Computed values

compound	space group	system	functional	remark	result	experiment
(111)-oriented Pd surface	-	17.9 Å thin film	LDA (VWN)	-	density of states within about 0.2 eV of the Fermi level 2.137 states/eV per atom	-
thortveitite-type In₂Si₂O₇	-	-	MACE-MPA-0 (machine-learned potential)	-	volume 12.4 Å³ per atom	volume 11.89 Å³/atom (300 K, diffraction)
Ge3Si3N8	Imm2	Al substituting for Ge (4-fold site), 1 in 6	PBE+D3(BJ)	doubtful: it includes the strain energy of another functional's geometry	substitution energy -0.97 eV	-
(311)-oriented Rh surface	-	17.1 Å thin film	PBEsol	-	work function 4.93 eV	Rh (Fm-3m): work function 4.58 eV (effective work function)
SrGaSiH	P3m1	(11-20) surface, 8.4 Å film	PBEsol	-	calculated smallest direct gap 0.695 eV	-
(010)-oriented GaIn₂PAs₂ surface	Imm2	4.2 Å thin film	PBEsol	-	calculated band gap 0.97 eV	-
WTi	Pm3̄m	-	EAM (force field)	-	volume 16.6 Å³ per atom	-
AlPS₄	I222	iodine replacing sulfur, doped with 4.17% iodine	HSE06	doubtful	calculated widest gap near the Fermi level 1.357 eV; net spin moment of the cell 1 μB	-
AlInCdO₄	R3m	germanium replacing aluminum, on 1 of 4 sublattice sites	MACE-MPA-0+D3(BJ) (machine-learned potential)	-	substitution energy 3.32 eV	-
(112̄0)-oriented Mo₂N surface	R3̄m	5.8 Å thin film	PBE	-	density of states within about 0.2 eV of the Fermi level 0.730 states/eV per atom	-
GeBiSbSe4	-	sheet	PW91	-	calculated band gap 0.70 eV	-
AlMnGe	-	(100) film, thickness ≈ 8 Å, Fe substituted for the outermost Mn	RPBE	-	work function 4.28 eV	-
VNbP₂	Imm2	-	PBE	-	bulk modulus 181 GPa	-
Pt₂KCs₃C₄	P3m1	-	PBE	-	shear modulus (Hill average) 14.17 GPa; Young's modulus (Hill average) 37.36 GPa; highest zone-centre vibration of the computed cell 1823 cm⁻¹	-
Sn₂Cu₃Ag₃	Pmm2	ε_biaxial = -0.75%, strain plane (100) in the ordered-cell basis	r2SCAN	-	density of states within about 0.4 eV of the Fermi level 0.240 states/eV per atom	-
AuAg₃	-	(111) film, thickness ≈ 9 Å, Sn substituted for the outermost Au	PBE	-	work function 4.26 eV	-
InNb₂C MAX phase	-	cadmium replacing indium, doped with 25% cadmium	PBEsol	-	density of states within about 0.4 eV of the Fermi level 0.411 states/eV per atom	-
SnO	Pmn2₁	-	GLLB-SC	-	mean electron mass 0.36 electron masses	-
SnGeSbGaTe₅	P3m1	-	PET-OMat-S (machine-learned potential)	doubtful: it includes the strain energy of another functional's geometry	energy of formation -0.16 eV per atom	-
Bi₂MnS₂Te₂	R3m	sheet, layer number N = 1	LDA	doubtful	electron affinity 3.84 eV	-
(112̄0)-oriented Co₂NiGe₂ surface	P3m1	7.7 Å thin film	PW91	doubtful: it includes the strain energy of another functional's geometry	surface energy 1.51 J/m²	-
BiSbSeTe2	R3m	sheet, 1 layer	PBEsol+D3(BJ)	-	ionization potential 5.05 eV	-
(001)-oriented anatase-type ZrO₂ surface	-	8.1 Å thin film	HSE06@PBE	-	calculated band gap 5.19 eV	ZrO2 (phase not stated): band gap 5.8 eV (gate oxide)
InGaSe2	R3m	-	PBE+D3(BJ)	-	lowest optical phonon at the zone centre (negative if imaginary) 46.32 cm⁻¹	-
ReNbSi	P31m	neutral rhenium-on-silicon antisite defect (6-fold site), cell size N_atoms = 27	LAK	-	density of states within about 0.4 eV of the Fermi level 0.522 states/eV per atom	-
ThHfSi₂O₈	I4̄m2	-	HSEsol	-	calculated widest gap near the Fermi level 6.447 eV; calculated gap between filled and empty levels 6.447 eV	-
Pb₂SO	Pmc2₁	-	rVV10	doubtful: the cell and its end members may not have kept one structure	energy of mixing from PbO and PbS in the Pbcm structure 147.4 meV/atom	-
AgCu2Al	P3m1	neutral Cu-on-Al antisite, 36-atom cell	PBE	-	mean outward shift of the defect site's first shell of neighbours -0.021 Å; largest shift of a host atom 0.049 Å	-
Pd2BiSb	P-6m2	(11-20) surface, 8.4 Å film	PBE	-	mean distance to the nearest neighbour 2.722 Å; distance between the film's outermost nuclei 6.445 Å; shortest distance between two atoms 2.657 Å	-
(112̄0)-oriented In₂PSb surface	R3m	4.4 Å thin film	PBE	-	mean distance to the nearest neighbour 2.598 Å; distance between the film's outermost nuclei 3.199 Å; shortest distance between two atoms 2.518 Å	-
Ni₃Fe₆Ru₂Ir	Cmmm	-	PBEsol	doubtful: the average over energy may be far from the value at the Fermi level itself, and can even change the other way	density of states within about 0.4 eV of the Fermi level 1.313 states/eV per atom; spin polarisation near the Fermi level -6.52 %	-
SnHfO₄	-	(010) film, film thickness ca. 7 Å, Miller indices {100} referred to the underlying tetragonal lattice	PBEsol	-	lattice constant a 5.770 Å; lattice constant b 5.788 Å; mean distance to the nearest neighbour 1.999 Å; height between the outermost atoms 6.791 Å	-